First-principles data

1. PtCa2Ge3 (P6/mmm): DFT-r2SCAN formation energy -0.82 eV per atom
2. pentavanadium trisilicide (I4/mcm): DFT-r2SCAN formation energy -0.62 eV per atom; vs experiment: formation enthalpy -462.6 kJ/mol (tetragonal)
3. La4AgTe3 (P2/c): r2SCAN+rVV10 formation energy -1.40 eV per atom
4. Ni3Ta2S8 (Pbam): r2SCAN+rVV10 formation energy -0.88 eV per atom
5. Nb12O29 (C2/m): DFT-r2SCAN formation energy -2.88 eV per atom
6. Pb2IClF2 (P4mm): r2SCAN+rVV10 formation energy -1.88 eV per atom
7. alpha-lithium boron nitride: DFT-r2SCAN formation energy -0.96 eV per atom; vs experiment: formation enthalpy -534 kJ/mol (give or take 0.029)
8. Ga3ZnSc4 (R-3m): DFT-r2SCAN formation energy -0.60 eV per atom